1. GaZnBaSi<sub>2</sub> [I-4m2, no. 119]: HSE density of states within about 0.2 eV of the Fermi energy 0.167 states/eV per atom
2. Pb<sub>4</sub>GeSn<sub>3</sub> [Amm2, no. 38], ε<sub>biax</sub> = -2.4% in the (010) plane, all other strains zero: PET-MAD-S 1.6 (machine-learned potential) frequency of the lowest Γ-point optical mode (negative values denote imaginary frequencies) 13.57 cm^-1
3. gamma-silicon nitride [Fd-3m, no. 227]: r²SCAN (remark: without LO-TO splitting) maximum zone-center phonon frequency (no LO-TO splitting) 983 cm^-1; vs measured: Si3N4 (P63/m): highest zone-centre phonon = 1047 cm⁻¹ (Raman)
4. SnTlRh<sub>2</sub>Ca [I4mm, no. 107], pressurized to 5 GPa: r²SCAN density of states within about 0.2 eV of the Fermi energy 0.398 states/eV per atom
5. Ge<sub>3</sub>N<sub>4</sub> (germanium nitride) [P31c, no. 159]: GGA-PBEsol highest zone-center phonon frequency of the computed cell 875.7 cm^-1
6. AsS<sub>2</sub> [C2/m, no. 12], in the unit cell of SbS<sub>2</sub>: PET-OMat-S+D3(BJ) (machine-learned potential) frequency of the lowest Γ-point optical mode (negative values denote imaginary frequencies) -143.2 cm^-1
7. ZnRhLa<sub>2</sub>C [P4/mmm, no. 123]: GGA-PBEsol in-plane ρλ product 16.26 10⁻¹⁶ Ω m², ρλ along the c-axis 10.06 10⁻¹⁶ Ω m², VRH Poisson's ratio 0.324, longitudinal sound speed in the polycrystalline material 4.507 km s⁻¹, polycrystalline shear wave velocity 2.301 km s⁻¹, Debye temperature derived from elastic moduli 276.3 K
8. PtSrBaI [P2<sub>1</sub>/m, no. 11]: GGA-PBEsol mean atomic volume 33.6 Å^3/atom
9. Ag4Pd4Ge [I4/mmm]: HISS density of states within about 0.2 eV of the Fermi energy 0.296 states/eV per atom
10. tetragonal CuSrO<sub>2</sub>: AM05 density of states within about 0.2 eV of the Fermi energy 0.183 states/eV per atom, mean Fermi speed 6.600 10⁵ m/s, orientationally averaged unscreened plasma frequency 4.059 eV, bare in-plane plasma frequency ω<sub>p</sub>,ab 4.964 eV, directionally averaged resistivity–mean free path product 20.43 10⁻¹⁶ Ω m², in-plane ρλ product 13.66 10⁻¹⁶ Ω m²
11. Ti3Zn2Ga [P4/mmm], +1.5% biaxial strain in the (001) plane, other dimensions held: HISS frequency of the lowest Γ-point optical mode (negative values denote imaginary frequencies) 100.1 cm^-1
12. Co3IrNi [Cm]: HSE mean atomic volume 12.4 Å^3/atom
13. Ba<sub>3</sub>GeS<sub>4</sub>O [R3m, no. 160]: r2SCAN+D3(BJ) (remark: doubtful: it includes the strain energy of another functional's geometry) formation energy -2.04 eV per atom
14. Cd<sub>2</sub>MgS<sub>2</sub>Te [P3m1, no. 156]: r²SCAN theoretical band gap 0.62 eV
15. GdGaO<sub>3</sub> (gadolinium orthogallate) [R3c, no. 161]: HSE m<sub>e</sub>* 0.44 m0
16. Y4P3Se [I4/mmm]: GGA-PBEsol frequency of the lowest Γ-point optical mode (negative values denote imaginary frequencies) 104.1 cm^-1, phonon-limited basal-plane resistivity at 300 K 15.24 μΩ-cm, ρ<sub>c</sub> (phonon-limited, 300 K) 17.09 μΩ-cm, electron-phonon coupling strength λ 0.185, electron mean free path λ (300 K) 16.31 nm